Simulation summary

According to r2SCAN+rVV10, BaHfTi2O7 in Imma (at 8 GPa) has a volume per atom of 11.7 Å^3/atom.
According to PBE+D3(BJ), In2GaAlAs4 in R3m has a volume per atom of 25.8 Å^3/atom.
At the mBJ level, Pb2P2S7 in C2 (+0.5% uniaxial strain along [001]) shows a m_h* (harmonic average over directions) of 1.440 mₑ.
According to PET-MAD-S 1.6+D3(BJ) (machine-learned potential), orthorhombic ReMo2TaS8 in Pmm2 has a ΔH_f of -1.05 eV atom⁻¹.
According to DFT (PBE), a 2D form of AlN has a conduction band minimum below the vacuum level of 2.42 eV.
According to DFT (PBE), Pb2ZrTiO6 in I4mm (+0.5% uniaxial strain along [001]) has a mean ε_trans of -0.113 %.
According to PET-MAD-S 1.6+D3(BJ) (machine-learned potential), trigonal AlGaInP3 in P3m1 (lattice parameters set to InGaAlAs3 values) has a stiffness matrix element C44 of 34.82 GPa, a polycrystalline Poisson's ratio ν (Hill average) of 0.186, a longitudinal wave velocity of the polycrystalline aggregate of 5.382 km/s, a polycrystalline transverse sound velocity of 3.344 km/s and a Debye characteristic temperature from elastic data of 378.9 K.
According to SevenNet-0+D3(BJ) (machine-learned potential), rhombohedral Zn6MgO7 in R3m ((0001) in-plane biaxial strain of +1%) has an energy relative to the unstrained structure of 1.727 meV per atom and a direction-averaged in-plane stress σ_ip (positive for tension) of 2.265 GPa.
According to Stillinger-Weber (force field), monoclinic Hg6S3Se2Te in Cm has a volume per atom of 27.4 Å^3/atom.
At the DFT (PBE) level, L12 Pt3Sn in Pm-3m (at 7.5 GPa) shows a lowest zone-center optical phonon frequency (negative if imaginary) of 94.12 1/cm.
At the DFT (LDA) level, MnO2 in I41/amd (remark: not the ground state; doubtful: it includes the strain energy of another functional's geometry) shows a total energy with respect to the Pnma structure of 66.17 meV per atom.
According to HSE06@PBE, rhombohedral Al3LuO6 in R3 ((11-20) in-plane biaxial strain of +2.25%) has a theoretical minimum direct energy gap of 6.573 eV.
According to DFT (r2SCAN), NaCl-type ThS has a crystal density of 9.361 g/cc, a nearest-neighbor distance averaged over all atoms of 2.861 Å, an a of 5.723 Å and an average S-site bond length (6 nearest neighbors) of 2.861 Å. As measured, it has a density of 9.51 g/cm³ (NaCl type, X-ray density, X-ray diffraction) and a = 5.68 Å (rock-salt).
At the SevenNet-l3i5 (machine-learned potential) level, orthorhombic CeRbOSe in Pmm2 ((001) in-plane biaxial strain of +2.4%) shows an energy relative to the unstrained structure of 6.378 meV per atom and a direction-averaged in-plane stress σ_ip (positive for tension) of 1.268 GPa.
At the vdW-DF2 level, orthorhombic VWO4 in Cmmm (moments aligned ferromagnetically) shows a net magnetic moment μ of 0.37 Bohr magnetons per atom.
At the PET-OMAD-S (machine-learned potential) level, rhombohedral WZr3HfC5 in R3m (-3% uniaxial strain parallel to [11-20]) shows a volume per atom of 11.8 Å^3/atom.
At the DFT (PBE) level, rutile GeO2 in P42/mnm (remark: without LO-TO splitting) shows a highest Γ-point phonon frequency of 787 1/cm. Measurements on it find a highest zone-centre phonon of 870 cm⁻¹ (rutile, single crystal, nonpolarized backscattering Raman).
At the SevenNet-l3i5 (machine-learned potential) level, monoclinic Mo3WN2 in C2/m ((010) in-plane biaxial strain of -2%) shows an energy relative to the unstrained structure of 13.37 meV per atom and a direction-averaged in-plane stress σ_ip (positive for tension) of -9.426 GPa.
According to DFT (LDA), cubic Hf2BiLiO6 in Fm-3m has a polycrystalline Poisson's ratio ν (Hill average) of 0.303, a longitudinal wave velocity of the polycrystalline aggregate of 6.017 km/s, a polycrystalline transverse sound velocity of 3.199 km/s and a Debye characteristic temperature from elastic data of 451.4 K.
At the DFT (r2SCAN) level, TaMo in R-3m (+4.5% biaxial strain in the (0001) plane) shows a lattice strain perpendicular to the (0001) planes of -3.406 %.
At the SCAN level, Cu2MgSnS4 in P-3m1 (at 4 GPa) shows a density of states within about 0.2 eV of the Fermi energy of 0.484 states/eV per atom.
At the DFT (LDA) level, a 2D form of ZnCd3Br8 (lattice parameters set to Cd3ZnCl8 values) shows a conduction band minimum below the vacuum level of 3.56 eV.
At the TPSS level, simple cubic Sn shows a density of states within about 0.4 eV of the Fermi energy of 0.549 states/eV per atom.
At the DFT (PBEsol) level, monoclinic VTiTaHfSi8 in Cm (+1% uniaxial strain parallel to [010]) shows a density of states within about 0.4 eV of the Fermi energy of 0.460 states/eV per atom, an energy relative to the unstrained structure of 0.889 meV per atom and a σ_uniaxial (tensile > 0) of 1.947 GPa.